Calculated properties

crystal, space group, case, theory, volume per atom [Å3/atom], lab value
SrHfSb₂Te₂, #99, -, r²SCAN, 29, -
In₃PAs₂, #119, (001) plane strained biaxially by +1.5%, PBEsol, 28, -
Al₈P₂As₃Sb₃, #156, +2.4% uniaxial deformation along [0001], PBE, 26, -
CuPt-ordered In₂AsSb, -, -, LDA, 30, -
BaNbS₃, #194, -, PET-OMAD-S (machine-learned potential), 23, -
BCT-ZnO, -, -, RPBE, 13, "ZnO (P63mc): volume = 11.90 Å³/atom (298 K, diffraction)"
WS3, P4/ncc, -, PBE, 28, -
Zn2InSc3O8, R-3m, -, LDA, 12, -